Simulation summary

Task: estimate the B3LYP result for orthorhombic Co$_2$Si (remark: in its own antiferromagnetic order).
Answer: net magnetization 0.00 μ_B/atom

When Cs2CdGe3S8 (P212121) is measured, a = 7.419, b = 12.51, c = 17.084 Å (293 K, diffraction, on the paper's own axes).
Task: estimate the optB86b-vdW result for orthorhombic Cs$_2$CdGe$_3$S$_8$ [P2$_1$2$_1$2$_1$].
Answer: unit-cell parameter a 7.427 angstrom, unit cell dimension b 12.255 angstrom and c lattice constant 17.162 angstrom

Task: estimate the PBE0 result for kamiokite (Fe$_2$Mo$_3$O$_8$) (remark: in its own antiferromagnetic order).
Answer: net magnetization 0.00 μ_B/atom

Measurements on BaMgF4 (Cmc21) find a = 4.126, b = 14.518, c = 5.821 Å (orthorhombic BaZnF4 type, single crystal, Cmc21 setting, single-crystal diffraction data from literature, on the paper's own axes).
Task: estimate the PBE0 result for orthorhombic BaMgF$_4$ [Cmc2$_1$].
Answer: unit-cell parameter a 4.114 angstrom, unit cell dimension b 14.694 angstrom and c lattice constant 5.857 angstrom

Q: What does DFT-HSE06 give for orthorhombic LiCuVO$_4$ [Imma] (geometry optimized at the r²SCAN+U level) (remark: on the structure from r²SCAN+U, of the electrons alone, at long wavelengths)?
A: The RI is 2.05 and the double refraction is 0.212.

Task: estimate the QSGW with the vertex result for scheelite-type SrMoO4 [I41/a] (on the r2SCAN structure).
Answer: calculated energy gap 6.91 eV

When TiB2 (P6/mmm) is measured, the formation enthalpy is -77.4 kcal/mol, or -1.12 eV/atom (298 K, oxygen bomb calorimetry).
Task: estimate the DFT-PBE result for AlB2-type TiB$_2$ [P6/mmm].
Answer: formation energy -1.07 eV per atom

Measurements on LiCl (Fm-3m) find an electronic permittivity of 2.78.
Task: estimate the PBE+D3 result for rocksalt LiCl.
Answer: electronic dielectric constant 3.03

In experiments on GdRh2 (Fd-3m), the saturation moment per atom is 2.27 μB (cubic Laves).
Task: estimate the BLYP result for GdRh2 [Fd-3m].
Answer: net magnetization 2.33 μ_B/atom

Task: estimate the r2SCAN+rVV10 result for Ta2AlC MAX phase [P63/mmc].
Answer: elastic stiffness c33 355 GPa, elastic stiffness c44 165 GPa and elastic stiffness c66 114 GPa

Q: What does DFT-r2SCAN give for orthorhombic Pd$_2$Al [Pnma]?
A: The formation energy is -0.83 eV per atom.

Measurements on GaAs (F-43m) find a formation enthalpy of -71 kJ/mol (298 K).
Task: estimate the r2SCAN0 result for cubic GaAs.
Answer: formation energy -0.52 eV per atom